Simulation summary

When scandium telluride (ScTe) (P6_3/mmc) (+3% uniaxial strain along [0001]) is calculated with PBEsol, the volume is 25 Å3/atom. Measurements on unstrained ScTe (P63/mmc) find a volume of 24.71 Å³/atom (293 K, diffraction). When AlB2-type VB2 (+0.8% uniaxial strain along [1-100]) is calculated with PBE, the volume is 8 Å3/atom. When unstrained VB2 (P6/mmm) is measured, the volume is 7.93 Å³/atom (295 K, diffraction). When LuAu2B2C (I4/mmm) is calculated with PET-OMat-S (machine-learned potential), the volume is 14 Å3/atom. We ran PBEsol on Si3CGe2 (P3m1) (-1.5% biaxial strain in the (0001) plane) and found that its volume is 17 Å3/atom. When 2H-CuGaO2 (P63/mmc) (-1% biaxial strain in the (0001) plane) is calculated with PBE, the volume is 11 Å3/atom. As measured, unstrained CuGaO2 (R-3m) has a volume of 11.32 Å³/atom (diffraction). We ran PBE on the Zr-Al compound ZrAl8 (I4/mmm) and found that its volume is 17 Å3/atom. When MoPt2-type VNi2 (-1% biaxial strain in the (100) plane) is calculated with r²SCAN, the volume is 11 Å3/atom. Experiment gives unstrained VNi2 (Immm) a volume of 11.57 Å³/atom (diffraction). We ran MACE-MPA-0 (machine-learned potential) on hafnium titanium nitride (HfTi5N6) (P-31m) and found that its volume is 10 Å3/atom. When lanthanum yttrium aluminum oxide (La2YAl3O9) (P-3m1) (+0.8% uniaxial strain along [11-20]) is calculated with SevenNet-l3i5 (machine-learned potential), the volume is 11 Å3/atom. We ran PET-MAD-S 1.6+D3(BJ) (machine-learned potential) on Ga4AlAs5 (Cm) (+2% uniaxial strain along [010]) and found that its volume is 23 Å3/atom. We ran PBEsol on scandium aluminum oxide (ScAlO3) (C2/m) and found that its volume is 11 Å3/atom. In the lab, ScAlO3 (Pnma) shows a volume of 9.30 Å³/atom (diffraction). We ran PBEsol on MgCu2-type CaAl2 and found that its volume is 21 Å3/atom. As measured, CaAl2 (Fd-3m) has a volume of 21.49 Å³/atom (diffraction).